DFT results

PdAl2 (space group P-62m)
functional: optPBE-vdW
DOS within ~0.2 eV of E_F: 0.357 states/eV per atom
relative total energy (Fm-3m phase taken as zero): 64.38 meV/atom

BaCaBeSb2 (space group Cmc2_1)
functional: r2SCAN
lowest optical-branch frequency at the BZ center (negative for an imaginary mode): 54.25 cm⁻¹

Rh2PtCu3 (space group Amm2)
functional: HSE06
lowest optical-branch frequency at the BZ center (negative for an imaginary mode): 89.62 cm⁻¹

Li2ThPbSe4 (space group P2/m)
functional: PBEsol
enthalpy of formation: -1.2 eV atom⁻¹

CaMg3Se4 (space group Cm), at 3 GPa
functional: r2SCAN+D4
orientationally averaged electronic relative permittivity ε_r,∞: 4.619
long-wavelength index of refraction (isotropic average): 2.149

Ca2MgTe3 (space group Cmcm)
functional: PBEsol
orientationally averaged electronic relative permittivity ε_r,∞: 5.589
long-wavelength index of refraction (isotropic average): 2.364

SrMgPt2Al (space group I-4m2)
functional: r2SCAN
lowest optical-branch frequency at the BZ center (negative for an imaginary mode): 92.96 cm⁻¹

ordered Ba0.25Ca0.75Se (space group P4/mmm), 4 GPa
functional: r2SCAN
V/N: 27 Å3/atom

CdGeSeTe (space group P3m1)
functional: r2SCAN+D3(BJ)
enthalpy of formation: -0.2 eV atom⁻¹

Mg2SiO4 (dimagnesium silicate) (space group P-3m1)
functional: r2SCAN
remark: without LO-TO splitting
top zone-centre optical mode: 983 cm⁻¹
observed: Mg2SiO4 (spinel, Fd-3m): highest zone-centre phonon = 837 cm⁻¹ (powder, micro-Raman)

W4S2TeSe5 (space group Cm)
functional: r2SCAN+rVV10
enthalpy of formation: -0.6 eV atom⁻¹

HfNi4Au (space group F-43m)
functional: PET-OMat-S (machine-learned potential)
V/N: 13 Å3/atom

Mo2PtRh (space group Pmm2)
functional: HSE12s
computed band-gap energy: 0.0 eV

ZrMo5Ge2 (space group P-4m2)
functional: PBEsol
remark: without LO-TO splitting
top zone-centre optical mode: 337 cm⁻¹

Ti2Tl (space group I4/mmm)
functional: rSCAN
enthalpy of formation: 0.0 eV atom⁻¹

Cs2PbF6 (space group P-3m1)
functional: r2SCAN+rVV10
remark: doubtful
hole conductivity effective mass (directional harmonic mean): 6.969 m_e